Calculated properties

rhombohedral La4Hf3O12 in R-3, rhombohedral was studied in MACE-MPA-0 (machine-learned potential), where its lowest q = 0 optical phonon frequency ν_opt (minus sign if imaginary) equals 63.87 cm^-1. monoclinic SiO2 in Cc, monoclinic (+3% uniaxial deformation along [010]) was studied in PET-OMat-S (machine-learned potential), where its atomic volume equals 16.2 Å³ per atom. Experiment gives unstrained SiO2 (Cc) a volume of 14.74 Å³/atom (diffraction).